Calculations on MnSnNBi (P3m1) with DFT (PBEsol) (remark: not the ground state) yield a density of states within about 0.2 eV of the Fermi level of 0.542 states/eV per atom, a mean Fermi velocity of 3.643 10⁵ m/s, a spin polarisation near the Fermi level of -2.38 % and a largest spin moment on one atom of 3.638 μB.

Calculations on CdSnSb₂ (R3m) (-3% (0001) biaxial strain) with DFT (PBE) yield a density of states within about 0.2 eV of the Fermi level of 0.246 states/eV per atom, a mean Fermi velocity of 4.975 10⁵ m/s, an energy relative to the unstrained cell of 16.10 meV/atom and a mean in-plane stress, positive in tension of -2.375 GPa.

With DFT (PBE), we obtain for TiWS3Te (P3m1) a density of states within about 0.2 eV of the Fermi level of 0.574 states/eV per atom, a spin polarisation near the Fermi level of 45.84 % and a largest spin moment on one atom of 0.464 μB.

Calculations on MoRu (P-6m2) (+2.4% biaxial strain in the (0001) plane) with DFT (LDA) yield a density of states within about 0.2 eV of the Fermi level of 1.061 states/eV per atom, a mean Fermi velocity of 4.556 10⁵ m/s, an energy relative to the unstrained cell of 28.75 meV/atom and a mean in-plane stress, positive in tension of 13.14 GPa.

With MS2, we obtain for Ir₂Si (P6₃/mmc) (under 20 GPa pressure) a density of states within about 0.2 eV of the Fermi level of 0.431 states/eV per atom.

Calculations on HfZrSi₂ (Cmmm) (keeping the HfTiSi₂ lattice) with DFT (PBE) yield a density of states within about 0.2 eV of the Fermi level of 0.411 states/eV per atom and a mean Fermi velocity of 4.937 10⁵ m/s.

Calculations on PtPdSi2 (Pmn21) (-3% uniaxial strain along [100], other dimensions held) with DFT (LDA) yield a density of states within about 0.2 eV of the Fermi level of 0.230 states/eV per atom and a uniaxial stress, positive in tension of -7.979 GPa.

As measured, NiAl (Pm-3m) has a shear modulus of 71.5 GPa (polycrystal, 295 K), a Young's modulus of 195 GPa (single crystal, scanning acoustic microscopy and depth-sensing indentation), a C11 of 212 GPa (B2, single crystal, 298 K) and a C12 of 137 GPa. With DFT (r2SCAN), we obtain for B2 NiAl (Pm-3m) a density of states within about 0.2 eV of the Fermi level of 0.401 states/eV per atom, a mean Fermi velocity of 7.551 10⁵ m/s, a shear modulus (Hill average) of 83.95 GPa, a Young's modulus (Hill average) of 217.3 GPa, an elastic constant C11 of 230.6 GPa and an elastic constant C12 of 148.4 GPa.

With DFT (PBE), we obtain for InNaO (P4/mmm) (+0.75% biaxial strain in the (110) plane) a density of states within about 0.2 eV of the Fermi level of 0.220 states/eV per atom, an energy relative to the unstrained cell of 0.788 meV/atom and a mean in-plane stress, positive in tension of 1.027 GPa.

Calculations on PbTiSe3 (R3m) (on the lattice of PbTiS3) with DFT (LDA) yield a density of states within about 0.2 eV of the Fermi level of 0.326 states/eV per atom.

With DFT (PBE), we obtain for TiHfSi (P6₃/mmc) (+2.4% biaxial (0001) strain at constant perpendicular cell length) (remark: doubtful) a density of states within about 0.2 eV of the Fermi level of 0.395 states/eV per atom.

Calculations on CrTaTe₄ (P2/m) (+2% axial strain in the [010] direction) with rev-vdW-DF2 yield a density of states within about 0.2 eV of the Fermi level of 0.437 states/eV per atom, a spin polarisation near the Fermi level of -1.30 %, a largest spin moment on one atom of 2.696 μB, an energy relative to the unstrained cell of 1.908 meV/atom and a uniaxial stress, positive in tension of 1.199 GPa.

Calculations on LaInSb (I4₁md) (under 1.5 GPa pressure) with DFT (PBE) yield a density of states within about 0.2 eV of the Fermi level of 0.409 states/eV per atom.

With DFT (PBEsol), we obtain for HgIn (R-3m) a density of states within about 0.2 eV of the Fermi level of 0.396 states/eV per atom, a mean Fermi velocity of 12.84 10⁵ m/s, a Drude plasma energy (mean over directions) of 9.316 eV, a Drude plasma energy (in the basal plane) of 9.255 eV, a Drude plasma energy (along c) of 9.438 eV and a resistivity times mean free path, ρλ (mean over directions) of 8.284 10⁻¹⁶ Ω m².

Calculations on Ag₃In₃Bi₂ (Pm) (under 3 GPa pressure) with DFT (r2SCAN) yield a density of states within about 0.2 eV of the Fermi level of 0.365 states/eV per atom.

Calculations on an isolated sheet of WZrS₃Se with DFT (LDA) yield a density of states within about 0.2 eV of the Fermi level of 0.520 states/eV per atom.

Calculations on RuWN2 (R-3m) with AM05 yield a density of states within about 0.2 eV of the Fermi level of 0.587 states/eV per atom and a mean Fermi velocity of 5.503 10⁵ m/s.

With optB86b-vdW, we obtain for TiNi₂AuZn₂ (P4mm) (-0.8% (100) biaxial strain) a density of states within about 0.2 eV of the Fermi level of 0.744 states/eV per atom.

With DFT (PBE), we obtain for FePtNi₆ (Pmm2) a density of states within about 0.2 eV of the Fermi level of 1.316 states/eV per atom, a spin polarisation near the Fermi level of -72.56 % and a largest spin moment on one atom of 2.932 μB.

With DFT (PBE), we obtain for WTeSe₆ (R-3) a density of states within about 0.2 eV of the Fermi level of 0.592 states/eV per atom.

With DFT (r2SCAN), we obtain for Pd2GeSi (P21/m) (+2.25% biaxial strain in the (010) plane) a density of states within about 0.2 eV of the Fermi level of 0.261 states/eV per atom.

Calculations on W₂MoC₃ (P-6m2) (+2% axial strain in the [11-20] direction) with DFT (PBEsol) yield a density of states within about 0.2 eV of the Fermi level of 0.177 states/eV per atom.

Calculations on rutile TaO₂ with RPBE yield a density of states within about 0.2 eV of the Fermi level of 0.406 states/eV per atom.

Calculations on Ru₃HgC (Pm-3m) (-3% axial strain in the [110] direction) with rev-vdW-DF2 yield a density of states within about 0.2 eV of the Fermi level of 1.324 states/eV per atom.